Q: What does r²SCAN give for zinc-blende MgS?
A: The calculated smallest direct gap is 4.142 eV.

Task: estimate the B3LYP result for TiO2 [P3_121, No. 152].
Answer: calculated smallest direct gap 5.327 eV
Measurements on TiO2 (anatase, I41/amd) find a smallest direct gap of 3.5 eV.

Task: estimate the HSE06@PBE result for Ag2PdP2O7 [C2/c] (+2% biaxial strain in the (010) plane, other dimensions held).
Answer: calculated smallest direct gap 3.134 eV

Q: What does HSE06@PBE give for PdNa2C2 [P-3m1, No. 164] (+2% biaxial strain in the (0001) plane)?
A: The calculated smallest direct gap is 1.684 eV.
When unstrained PdNa2C2 (P-3m1) is measured, the smallest direct gap is 2.09 eV (powder, diffuse reflectance).

Q: What does HSE06@PBE give for Ge4SSe3 [Pm] (-1% uniaxial strain along [010])?
A: The calculated smallest direct gap is 1.522 eV.

Task: estimate the GW (G0W0 from PBE) result for InAlN2 [R-3m].
Answer: calculated smallest direct gap 2.983 eV
As measured, Al0.5In0.5N (alloy, wurtzite, P63mc) has an optical gap of 2.56 eV (film, sputtered on sapphire, degenerate n-type 10^20-10^21 cm-3, Burstein-Moss shifted).

Q: What does PBE+D3 give for ordered In0.25Ga0.75S [P3m1, No. 156] (on the lattice of InGa3Se4)?
A: The calculated smallest direct gap is 0.674 eV.

Q: What does rev-vdW-DF2 give for vacancy-ordered double perovskite Rb2TiCl6 [Fm-3m]?
A: The calculated smallest direct gap is 2.152 eV.

Task: estimate the revPBE+D3 result for AuLiCl2 [R-3m, No. 166] (at 9 GPa).
Answer: calculated smallest direct gap 1.817 eV

Task: estimate the LDA result for ordered Cd0.5Zn0.5S0.5Se0.5 [P3m1, No. 156] (-1% biaxial strain in the (0001) plane).
Answer: calculated smallest direct gap 0.789 eV
In the lab, Cd0.5Zn0.5S0.5Se0.5 (wurtzite, P63mc) shows a band gap of 2.43 eV (film, 300 K, optical transmission).

Q: What does LDA give for BiNaO3 [R3c, No. 161] (started as Cc)?
A: The calculated smallest direct gap is 0.577 eV.

Task: estimate the HSE03 result for SnHfSr2O6 [I4/m, No. 87].
Answer: calculated smallest direct gap 5.328 eV

Task: estimate the HSE result for VInO4 [I4_1/a, No. 88] (+1.5% uniaxial strain along [110]).
Answer: calculated smallest direct gap 3.112 eV

Q: What does LDA give for KBe2BO3F2 [R-3c] (-1.2% uniaxial strain along [0001])?
A: The calculated smallest direct gap is 5.973 eV.
When unstrained KBe2BO3F2 (R32) is measured, the optical gap is 9.7 eV (7 K, lowest).

Task: estimate the GGA-PBE result for Zn3CaO4 [R3m, No. 160].
Answer: calculated smallest direct gap 1.030 eV

Task: estimate the GGA-PBEsol result for ordered Mg0.25Cd0.375Zn0.375O [P3m1, No. 156] (-1.2% uniaxial strain along [0001]).
Answer: calculated smallest direct gap 0.293 eV